First-principles data

Compound; Space group; System; Theory; Remark; Result; experimental value
AlB2-type zirconium diboride; -; -; revTPSS; -; ΔE_f -1.11 eV atom⁻¹; formation enthalpy = -78 kcal/mol (hexagonal)
chalcostibite copper antimony disulfide; -; -; vdW-DF3-opt2; -; ΔE_f -0.30 eV atom⁻¹; formation enthalpy = -126.9 kJ/mol (powder, 298 K, EMF with a Cu+ solid electrolyte)
Ba2ZnWO6; Fm-3m; -; r2SCAN0; of the electrons alone, at long wavelengths; "n 2.03; birefringence 0.000"; -
Ni3Sn-type Sc3In; -; -; SCAN; -; total magnetic moment per atom 0.43 Bohr magnetons per atom; saturation moment per atom = 0.045 μB (hexagonal)
ilmenite magnesium titanate; -; -; r2SCANh; -; bulk modulus B 184 GPa; bulk modulus = 161 GPa (single crystal, high-pressure single-crystal X-ray diffraction)
NaSb; P21/c; r2SCAN+rVV10 optimized structure; PBEsol-1/2; -; calculated minimum direct band gap 0.76 eV; band gap = 0.8 eV (monoclinic, approximate)
uvarovite (Ca3Cr2Si3O12); -; -; B3LYP; -; calculated VBM–CBM gap 5.43 eV; -
wolframite-type iron tungstate; -; r2SCAN+U relaxed structure; PBEsol+DMFT at 600 K, paramagnetic; -; calculated VBM–CBM gap 1.70 eV; -
niobium pentaiodide; P-1; -; PBE+D3; -; "unit-cell parameter a 6.957 angstrom; b 7.531 angstrom; unit-cell parameter c 10.229 angstrom; angle between the b and c axes 108.92 deg; unit cell parameter beta 90.87 deg; γ 116.38 deg"; a = 7.591, b = 10.322, c = 6.977 Å (X-ray diffraction, on the paper's own axes)
Fe3Al2Si3O12; Ia-3d; -; BLYP; -; volume 10.1 Å^3/atom; volume = 9.54 Å³/atom (100 K, diffraction)
rhombohedral sulfur; -; -; r2SCAN0; -; calculated VBM–CBM gap 4.17 eV; S (orthorhombic, Fddd): band gap = 2.6 eV
Heusler Ni2TiAl; -; -; r2SCAN; -; volume 12.5 Å^3/atom; -